{"formula": "In2GaN3", "sg": "P-3m1, trigonal", "case": "+1.5% equibiaxial strain in (10-10)", "xc": "PET-OMAD-S (machine-learned potential)", "volume [Å³/atom]": 11.8}
{"formula": "GeIn2S2Te2", "case": "2D form", "xc": "GGA-PBE", "density of states within about 0.2 eV of the Fermi level [states/eV per atom]": 0.209}
{"formula": "LaNdBi2", "sg": "R-3m", "case": "+3% biaxial strain in the (0001) plane", "xc": "GGA-PBE", "volume [Å³/atom]": 37.0}
{"formula": "Cu4In3AlO8", "sg": "P2/m", "case": "+0.5% uniaxial strain along [001]", "xc": "r²SCAN", "volume [Å³/atom]": 12.8}
{"formula": "TiNbAl6", "sg": "Cmmm, orthorhombic", "xc": "PET-OMat-S (machine-learned potential)", "volume [Å³/atom]": 16.0}
{"formula": "spinel magnesium thioaluminate", "xc": "WC", "formation energy [eV/atom]": -1.25}
{"formula": "CuAu-ordered GaInP2", "sg": "P-4m2", "case": "at 1.5 GPa", "xc": "MACE-MPA-0 (machine-learned potential)", "volume [Å³/atom]": 23.3}
{"formula": "CuAlO2", "sg": "P63/mmc", "case": "on the lattice of CuGaO2", "xc": "GGA-PBEsol", "lowest optical phonon at the zone centre (negative if imaginary) [cm⁻¹]": 83.74, "mean electronic relative permittivity": 5.435, "long-wavelength refractive index (mean over directions)": 2.331, "birefringence (extraordinary less ordinary index)": -0.276, "observed": "unstrained CuAlO2 (R-3m): electronic permittivity 5.1 (single crystal, in the basal plane, fit to refractive-index dispersion from interference fringes)"}
{"formula": "AlSn", "sg": "P-6m2, hexagonal", "case": "-1.5% strain applied along the [0001] axis", "xc": "PET-OMAD-S (machine-learned potential)", "remark": "without LO-TO splitting", "highest zone-center phonon [cm-1]": 231}
{"formula": "HfSnSi2O8", "sg": "Pmmm, orthorhombic", "xc": "PET-MAD-S 1.6+D3(BJ) (machine-learned potential)", "energy relative to the Immm order [meV/atom]": -9.335}
{"formula": "barium calcium tungstate", "sg": "I4/m, tetragonal", "xc": "rVV10", "calculated smallest direct gap [eV]": 2.903, "observed": "band gap 3.6 eV (powder, diffuse reflectance)"}
{"formula": "Li2NbSbO6", "sg": "R3, rhombohedral", "xc": "LDA", "volume [Å³/atom]": 10.7}
{"formula": "Co3PtGeSi3", "sg": "R3, rhombohedral", "xc": "MACE-MPA-0 (machine-learned potential)", "formation energy [eV/atom]": -0.43}
{"formula": "CuPt-type InAlP2", "xc": "SCAN", "formation energy [eV/atom]": -0.51}
{"formula": "Bi2RuFeO6", "sg": "P4/mmm", "case": "at 8 GPa", "xc": "vdW-DF-C09", "density of states within about 0.2 eV of the Fermi level [states/eV per atom]": 0.674, "spin polarisation near the Fermi level [%]": -35.53, "largest spin moment on one atom [μB]": 2.748}
{"formula": "HgZn2SeTe2", "sg": "P3m1", "case": "at 6 GPa", "xc": "GGA-PBE", "remark": "without LO-TO splitting", "highest zone-center phonon [cm-1]": 226}
{"formula": "Ga3V3N8", "sg": "P-6", "case": "-1.6% uniaxial strain along [11-20]", "xc": "r²SCAN", "energy relative to the unstrained cell [meV/atom]": 1.247, "uniaxial stress, positive in tension [GPa]": -1.893}
{"formula": "Ta2Co", "sg": "I4/mcm, tetragonal", "xc": "rSCAN", "calculated band gap [eV]": 0.00, "observed": "band gap 0 eV (C16, a metal, no gap)"}
{"formula": "TiRuO3", "sg": "Cc", "xc": "GGA-PBE", "electron effective mass [m_e]": 1.55}
{"formula": "GaAl5P6", "sg": "Cm", "case": "-2.4% uniaxial strain along [010], other dimensions held", "xc": "GGA-PBEsol", "calculated smallest direct gap [eV]": 1.440}
{"formula": "Ga3AlSb3As", "sg": "Amm2", "xc": "GGA-PBEsol", "remark": "doubtful: it includes the strain energy of another functional's geometry", "formation energy [eV/atom]": -0.16}
{"formula": "NiFe", "sg": "R-3m, rhombohedral", "case": "-0.5% strain applied along the [0001] axis", "xc": "EAM (force field)", "energy relative to the unstrained cell [meV/atom]": 0.233, "uniaxial stress, positive in tension [GPa]": -1.337}
{"formula": "HfPtSi", "sg": "F-43m, cubic", "xc": "r²SCAN", "hole mass (harmonic mean over directions) [m_e]": 0.401, "shear modulus (Hill average) [GPa]": 74.53, "Young's modulus (Hill average) [GPa]": 196.1, "elastic constant C11 [GPa]": 251.6, "elastic constant C12 [GPa]": 139.9}
{"formula": "NaBeSb", "sg": "P63/mmc, hexagonal", "case": "-1.6% equibiaxial strain in (0001)", "xc": "HSE06@PBE", "calculated smallest direct gap [eV]": 2.121}
{"formula": "In3GaSe3S", "case": "2D form, in-plane strain: +2.4%, biaxial", "xc": "GGA-PBEsol", "remark": "doubtful", "electron affinity [eV]": 4.79}
{"formula": "TaW5Mo2", "sg": "Pm", "case": "+2% biaxial strain in the (010) plane", "xc": "GGA-PBEsol", "lattice constant a [Å]": 2.797, "lattice constant b [Å]": 4.390, "lattice constant c [Å]": 10.57, "density [g/cm³]": 16.59, "mean distance to the nearest neighbour [Å]": 2.719, "shortest distance from W to its first shell of neighbours [Å]": 2.712}
{"formula": "Ag6AlBi", "sg": "Pmm2, orthorhombic", "case": "uniaxially strained by +1.5% along [010], zero transverse strain", "xc": "GGA-PBE", "calculated band gap [eV]": 0.00}
{"formula": "Na2Cr2O3F2", "sg": "C2/m, monoclinic", "xc": "PBE+U", "formation energy [eV/atom]": -2.26}
{"formula": "YRu3Si2", "sg": "P6/mmm, hexagonal", "case": "+1.5% equibiaxial strain in (10-10)", "xc": "GGA-PBEsol", "volume [Å³/atom]": 16.0}
{"formula": "cadmium fluoride", "sg": "P42/mnm, tetragonal", "xc": "PBE+U", "volume [Å³/atom]": 16.1, "observed": "CdF2 (Fm-3m): volume 13.03 Å³/atom (diffraction)"}
{"formula": "BaSiO2S", "sg": "P4/mmm, tetragonal", "xc": "PBE+D3", "volume [Å³/atom]": 14.7}
{"formula": "LaYAl2O6", "sg": "R32", "xc": "PET-MAD-S 1.6 (machine-learned potential)", "volume [Å³/atom]": 10.5}